Crystal & Symmetry & System & Theory & Result & observed \\
\hline
GaNaO2 & Pna21, orthorhombic & - & r2SCAN+rVV10 & crystal density 4.00 g/cm^3; E_compound − E_competing phases 10 meV atom⁻¹; atomization energy per atom 4.56 eV/atom & density 3.91 g/cm³ (β-NaFeO2 type) \\
ZnTi4Ge7 & I-4m2, tetragonal & (118) face & DFT-LDA & surface energy 1.55 J/m2 & - \\
3R-Ta2CS2 & R-3m & - & optB86b-vdW & interlayer sliding barrier 1.67 meV/Å²; interlayer sliding barrier (at the harder gap if there are two) 1.67 meV/Å² & - \\
MgAg2GeTe4 & I-42m, tetragonal & - & r2SCAN+rVV10 & total magnetic moment per atom 0.00 μB per atom & - \\
AlZn10Rh18B8 & P4/mbm, tetragonal & H_i & r2SCAN meta-GGA & E_bind (single H interstitial) -0.37 eV; lattice volume expansion due to a single hydrogen interstitial 2.5 Å3; net spin moment change of the simulation cell after inserting one hydrogen atom 0.00 Bohr magnetons & - \\
MoAg2O4 & Fd-3m, cubic & - & r2SCAN+U+rVV10 & mean atomic volume 14.1 A^3/atom & volume 14.45 Å³/atom (298 K, diffraction) \\
Be3Fe2B & R-3m, rhombohedral & - & r2SCAN meta-GGA & K0 185 GPa & - \\
RuGa20Sc11O48 & F222, orthorhombic & - & r2SCAN meta-GGA & K0 181 GPa & - \\
ScO & Pmmn & (021) surface & DFT (PBEsol) & E_vac − EF 3.43 eV & - \\
Pt5Ca6 & Immm, orthorhombic & (100) face & r2SCAN meta-GGA & surface energy 0.83 J/m2 & - \\
Ba2KAs5 & Cmc21, orthorhombic & - & HSE06 hybrid DFT & theoretical E_gap 0.74 eV & - \\
CoAsS & P213, cubic & - & r2SCAN meta-GGA & E_form -0.47 eV/atom & - \\